Q: What does PET-OMat-S (machine-learned potential) give for TmFe₂In (Fm-3m, no. 225) (remark: without LO-TO splitting)?
A: The maximum zone-center phonon frequency (no LO-TO splitting) is 187 cm-1.

Q: What does LAK give for FeSi-type PtAl (P = 8 GPa) (remark: doubtful)?
A: The mean density of states in a window of roughly ±0.2 eV centred on E_F is 0.141 states/eV per atom.

Task: estimate the MACE-MPA-0 (machine-learned potential) result for Sb₄P₃Cl₃ (Cm, no. 8).
Answer: bulk modulus 9 GPa

Q: What does PW91 give for vacancy-ordered double perovskite Cs₂GeCl₆?
A: The volume is 33 A^3/atom.
Experiment gives Cs2GeCl6 (Fm-3m) a volume of 29.56 Å³/atom (diffraction).